PET-OMat-S (machine-learned potential) run on FeMn2Te4 (C2/m) finished: V/N = 23 Å³/atom
MACE-MPA-0 (machine-learned potential) run on MoWB (P4/mbm) finished: Voigt–Reuss–Hill shear modulus = 153.7 GPa, Hill-averaged Young's modulus = 398.4 GPa, C11 = 556.2 GPa, C12 = 196.1 GPa, C13 = 242.7 GPa, C33 = 462.8 GPa
TPSS run on Rb3MnO4 (I-42m) (remark: doubtful: it includes the strain energy of another functional's geometry) finished: heat of formation = -1.6 eV atom⁻¹
HSE run on La4Y3AlO12 (P-1), -2.4% biaxial strain in the (100) plane finished: calculated minimum vertical band gap = 6.071 eV
r²SCAN run on TaIr2 (P6422) finished: heat of formation = -0.4 eV atom⁻¹
r²SCAN run on Sr2CrNbO6 (Fm-3m), no spin finished: ΔE vs. ferromagnetic start = 2053 meV per Cr atom
HSE run on Lu2Ni2O7 (Fd-3m) finished: calculated E_gap = 1.9 eV
r²SCAN run on Zr2Ir2Cu (C2/c) finished: mass per unit volume = 12.27 g/cm³, average nearest-neighbor distance ⟨dNN⟩ = 2.605 Å, interaxial angle β in the conventional cell = 107.7 °, average distance from the Ir site to its 10 nearest neighbors = 2.772 Å
r²SCAN run on Ni2CoGaO6 (R3), +1% (0001) biaxial strain finished: unit cell dimension a = 4.915 Å, unit-cell parameter c = 13.11 Å, mass per unit volume = 6.212 g/cm³, average nearest-neighbor distance ⟨dNN⟩ = 1.910 Å, distance from nickel to the closest atom in its first coordination shell = 1.893 Å, distance from nickel to the furthest atom in its first coordination sphere = 2.071 Å
LDA run on RuO4 (C2/c) finished: calculated minimum vertical band gap = 2.398 eV
r²SCAN run on stannite Cu2CdGeSe4 (I-42m), -1% biaxial strain in the (001) plane finished: unit cell dimension a = 5.719 Å, unit-cell parameter c = 11.23 Å, mass per unit volume = 5.677 g/cm³, average nearest-neighbor distance ⟨dNN⟩ = 2.435 Å, distance from germanium to the closest atom in its first coordination shell = 2.404 Å, distance from germanium to the furthest atom in its first coordination sphere = 2.404 Å [measured: unstrained Cu2CdGeSe4 (I-42m): a = 5.75 Å; unstrained Cu2CdGeSe4 (stannite, I-42m): density = 5.707 g/cm³ (300 K, X-ray)]
HSE run on perovskite-type YRh3B (Pm-3m) finished: calculated E_gap = 0.0 eV [measured: band gap = 0 eV (a metal, no gap)]
EAM (force field) run on Fe2Pt3Ni2 (Cm) finished: compression modulus = 185 GPa
PBEsol+D3(BJ) run on H3PO4 (Cm) finished: calculated E_gap = 5.8 eV
GLLB-SC run on anti-Ruddlesden–Popper Ca4As2O (I4/mmm) finished: calculated minimum vertical band gap = 3.038 eV
GGA-PBEsol run on NaP3 (C2/m) finished: E_onset (α = 10 μm⁻¹) = 0.650 eV, optical reflectance for 589 nm light = 61.02 %, RI at 589 nm = 1.774, absorption index k at 589 nm = 3.242, RI at 193 nm = 1.619, absorption index k at 193 nm = 1.083
HSE run on NbHfPt2S8 (C2/m) finished: density of states within about 0.4 eV of the Fermi energy = 0.182 states/eV per atom
SevenNet-l3i5 (machine-learned potential) run on MnAu5Al (P4/mmm) finished: heat of formation = -0.2 eV atom⁻¹
r2SCAN+SOC run on KLuTe2 (P63/mmc) finished: V/N = 35 Å³/atom
GGA-PBEsol run on AgAlZr2O6 (Pmm2) finished: electron effective mass = 0.49 mₑ
r²SCAN run on HfNi7 (P-6m2) finished: mass per unit volume = 10.54 g/cm³, average nearest-neighbor distance ⟨dNN⟩ = 2.472 Å, unit cell dimension a = 5.100 Å, unit-cell parameter c = 4.122 Å, average distance from the Hf site to its 12 nearest neighbors = 2.569 Å
HSE run on Zn2CdO3 (Cmc21) finished: V/N = 13 Å³/atom
GGA-PBEsol run on Pt4Mn3Fe (I4/mmm) (remark: not the ground state) finished: mass per unit volume = 14.85 g/cm³, average nearest-neighbor distance ⟨dNN⟩ = 2.671 Å, unit cell dimension a = 5.567 Å, unit-cell parameter c = 7.225 Å, average distance from the Pt site to its 12 nearest neighbors = 2.709 Å
HSE run on coesite (SiO2) (C2/c), uniaxial strain ε = -2.4% along [001] (remark: doubtful: a label or description may not fit the structure that was computed) finished: calculated E_gap = 7.7 eV [measured: unstrained SiO2 (amorphous, fused silica): band gap = 9.0 eV (298 K)]